Calculated properties

PBE+U run on EuCrSi3 in P63mc, #186 finished: magnetization M = 0.0 μ_B/atom
SCAN run on Au6SbAsO8 in P23, #195 finished: calculated bandgap energy = 0.0 eV
vdW-DF-cx run on HfZr3Se8 in P-4m2, #115 finished: directionally averaged hole effective mass (harmonic mean) = 0.276 m0
DFT-PBE run on bismuth vanadium tetraoxide in P2/m, #10 (remark: without LO-TO splitting) finished: ω_max(Γ) = 677 cm^-1 [experiment: BiVO4 (monoclinic, C2/c): highest zone-centre phonon = 825 cm⁻¹ (powder, Raman spectroscopy)]